First-principles data

Task: estimate the PBE+D3(BJ) result for Mo2Se8VW (space group Pm, monoclinic).
Answer: volume 19.6 Å³/atom

Q: What does DFT (r2SCAN) give for mercury sulfide (space group F-43m, cubic) (fixed HgSe cell)?
A: The bulk modulus is 30 GPa.
Experimentally, unstrained HgS (cinnabar, P3121) has a bulk modulus of 19.4 GPa (diamond-anvil powder XRD).

Q: What does GLLB-SC give for F6Pb2Zn (space group Immm, orthorhombic) (fixed Sn2ZnF6 cell)?
A: The calculated smallest direct gap is 6.656 eV.

Task: estimate the DFT (r2SCAN) result for GePdPtSi (space group Pm, monoclinic) (under 7.5 GPa pressure).
Answer: density of states within about 0.2 eV of the Fermi level 0.248 states/eV per atom

Q: What does PET-OMAD-S (machine-learned potential) give for AlB2N3 (space group R32, rhombohedral)?
A: The volume is 9.4 Å³/atom.

Task: estimate the DFT (PBE) result for Ge6O (space group P-31m, trigonal) (remark: doubtful: the k-mesh, or the interpolation on it, may be too coarse).
Answer: density of states within about 0.2 eV of the Fermi level 0.494 states/eV per atom

Q: What does DFT (PBE) give for Pt (space group Fm-3m)?
A: The density of states within about 0.2 eV of the Fermi level is 1.887 states/eV per atom, the mean Fermi velocity is 4.082 10⁵ m/s, the shear modulus (Hill average) is 60.37 GPa, the Young's modulus (Hill average) is 167.7 GPa, the elastic constant C11 is 313.0 GPa and the elastic constant C12 is 220.0 GPa.
Experiment gives it a shear modulus of 60.4 GPa (polycrystal), a Young's modulus of 168 GPa (fcc), a C11 of 347 GPa (fcc) and a C12 of 245.8 GPa (single crystal, 300 K, inelastic X-ray scattering).

Q: What does rSCAN give for GeS2Sn (space group P4/mmm, tetragonal)?
A: The formation energy is -0.24 eV/atom.

Q: What does PET-OMAD-S (machine-learned potential) give for 1T-tantalum disulfide (space group P-3m1, trigonal) (remark: doubtful: it includes the strain energy of another functional's geometry)?
A: The formation energy is -1.11 eV/atom.
Experiment gives TaS2 (hexagonal) a formation enthalpy of -354 kJ/mol (298 K).

Task: estimate the DFT (LDA) result for yttrium monotelluride (space group P6_3/mmc, hexagonal).
Answer: density of states within about 0.2 eV of the Fermi level 0.715 states/eV per atom, mean Fermi velocity 4.117 10⁵ m/s and energy relative to the P-6m2 structure -37.64 meV/atom

Task: estimate the DFT (r2SCAN) result for Al3As2In3N4 (space group P3m1, trigonal) ((0001) biaxial strain, ε = +0.75%).
Answer: density of states within about 0.4 eV of the Fermi level 0.050 states/eV per atom, energy relative to the unstrained cell 1.066 meV/atom and mean in-plane stress, positive in tension 1.496 GPa

Task: estimate the DFT (PBE) result for PTO (space group Amm2, orthorhombic).
Answer: density 7.719 g/cm³, mean distance to the nearest neighbour 1.986 Å, lattice constant a 3.913 Å, lattice constant b 5.694 Å, lattice constant c 5.852 Å and mean distance from the Ti site to its 6 nearest neighbours 2.030 Å
In experiments on PbTiO3 (tetragonal, P4mm), the density is 7.94 g/cm³ (calculated from crystal structure).

Task: estimate the DFT (LDA) result for As2LaLiV (space group Pmmm, orthorhombic) (+3.6% biaxial strain parallel to (100), zero out-of-plane strain).
Answer: magnetic moment 0.39 μB/atom

Task: estimate the DFT (PBE) result for Hg3SSe2TeZn (space group Pm, monoclinic).
Answer: calculated band gap 0.00 eV

Q: What does HSE03 give for titanium orthosilicate (space group Cmmm, orthorhombic)?
A: The calculated smallest direct gap is 2.311 eV.

Q: What does PET-OMAD-S (machine-learned potential) give for Al2BInP4 (space group P3m1, trigonal)?
A: The volume is 19.3 Å³/atom.